Computed values

formula, symmetry, case, method, remark, result, experiment
titanium aluminum carbide Ti3AlC, "Pm-3m, #221", -, r2SCAN, -, cell volume per atom 14 A^3/atom, -
Mn-Co-Ni-Pd compound Mn8Co10NiPd, "I4/mmm, #139", -, PET-OMat-S (machine-learned potential), -, cell volume per atom 12 A^3/atom, -
Co-Ni compound CoNi, "Pnma, #62", "(001) surface plane, t_film = 9.9 Å", AM05, -, work function 4.1 eV, -
zirconium rhodium antimonide Zr6RhSb2, "P31m, #157", -, r2SCAN, -, electronic DOS in a window of about ±0.4 eV centered on the Fermi energy 0.747 states/eV per atom, -
ordered Sr0.5Ca0.5IrSi, "P4mm, #99", "neutral Ca vacancy defect (Vac(Ca)), simulation box of 24 atoms", optB88-vdW, -, electronic DOS in a window of about ±0.4 eV centered on the Fermi energy 0.486 states/eV per atom, -
InAlPAs, I212121, -, B3LYP, -, theoretical largest gap near E_F 2.363 eV; theoretical electronic gap between occupied and empty levels 2.363 eV, -
ordered Hg0.75Zn0.25S, "Cm, #8", -, PBEsol, -, arithmetic mean of the Voigt and Reuss shear moduli 18.80 GPa; Young's modulus (Voigt–Reuss–Hill average) 51.36 GPa; Poisson's ratio ν_H in the Hill approximation 0.366; v_L (polycrystal) 3.568 km s⁻¹; polycrystalline transverse sound velocity 1.641 km s⁻¹; θ_D^el 191.8 K, -
magnesium zinc sulfide MgZn6S7, "R3m, #160", "neutral Zn vacancy defect (Vac(Zn)) (site 4 of 6), simulation box of 42 atoms", r2SCAN, "doubtful: the moment doesn't fit the electron count, so bands are partly filled on this k-mesh", theoretical largest gap near E_F 2.355 eV; theoretical electronic gap between occupied and empty levels 0.000 eV, -
potassium beryllium phosphide K4BeP2, "R-3m, #166", "Ge on the P site (Ge(P)), 1/14 substitution", r2SCAN, -, net spin magnetic moment per cell 1 μ_B; largest local magnetic moment (spin contribution) 0.165 μ_B, -
lanthanum bismuth oxide La2BiO2, "I4/mmm, #139", "Na on the La site (Na(La)), 1/10 substitution", r2SCAN, -, ΔE_sub 4.0 eV, -
Ca-Ir-Sn compound CaIrSn, "P-62m, #189", -, MACE-MPA-0 (machine-learned potential), -, formation energy -0.6 eV atom⁻¹, -
Ti-Co-Ni-Al compound TiCoNi2Al4, "P4/mmm, #123", "Hf on the Ti site (Hf(Ti)), 1/4 substitution", optB88-vdW, doubtful: it includes the strain energy of another functional's geometry, ΔE_sub 0.5 eV, -
TeO3, R-3c, -, HSE06, -, theoretical largest gap near E_F 3.014 eV; theoretical electronic gap between occupied and empty levels 3.014 eV, "band gap 3.25 eV (VF3-type rhombohedral (phase I, beta-TeO3), powder)"
manganese gallium silicide Mn2Ga2Si, "P-3m1, #164", -, HSEsol, -, theoretical band gap 0.0 eV, -
GaAl6N3P4, "R3m, #160", "neutral Al vacancy defect (Vac(Al)) (site 1 of 6), 42-atom supercell, referenced to the pure elements", LDA, doubtful: it includes the strain energy of another functional's geometry, formation enthalpy 4.2 eV, -
Sr-Cu-Ga compound SrCuGa6, "P4/mmm, #123", -, r2SCAN, -, cell volume per atom 19 A^3/atom, -
Rh-Co-Al compound RhCo2Al3, "P4/mmm, #123", "neutral Co-on-Rh antisite defect (Co(Rh)), 24-atom supercell, referenced to the pure elements", r2SCAN, doubtful, formation enthalpy 1.2 eV, -
Sr2Ti2Bi2OF2, I4/mmm, "(100) surface, 4.1 Å film", r2SCAN, -, average nearest-neighbor distance ⟨d_NN⟩ 2.348 angstrom; slab thickness d between the centres of the outermost atoms 4.726 angstrom; minimum atomic pair distance r_min 1.887 angstrom, -
Ag-Cu compound Ag3Cu, "P4/nmm, #129", -, PBEsol, -, lowest ω_opt(Γ) (< 0 if imaginary) 48.41 cm⁻¹, -
platinum boride Pt2B, "P63/mmc, #194", "(10-11) surface plane, t_film = 4.9 Å", PBEsol, -, average nearest-neighbor distance ⟨d_NN⟩ 2.054 angstrom; slab thickness d between the centres of the outermost atoms 3.786 angstrom; minimum atomic pair distance r_min 2.026 angstrom, -
Ni2Au2In, C2/c, "Hg substituting for Au (next to 2 Au, 2 In and 6 Ni), 1 in 12", mBEEF, -, electronic DOS in a window of about ±0.4 eV centered on the Fermi energy 0.626 states/eV per atom, -
Ti-Ni-Al compound Ti6Ni7Al16, "Fm-3m, #225", "neutral Ni-on-Ti antisite defect (Ni(Ti)), 29-atom supercell, referenced to the pure elements", BLYP, doubtful: it includes the strain energy of another functional's geometry, formation enthalpy 0.3 eV, -
La3FeAl3Si2, P-62m, "(10-10) surface, 18.3 Å film", r2SCAN, -, average nearest-neighbor distance ⟨d_NN⟩ 2.680 angstrom; slab thickness d between the centres of the outermost atoms 17.14 angstrom; minimum atomic pair distance r_min 2.382 angstrom, -
InGa2As3, Pmm2, "C substituting for As (site 3 of 4), 16.7% C", revTPSS, -, theoretical electronic gap between occupied and empty levels 0.000 eV, -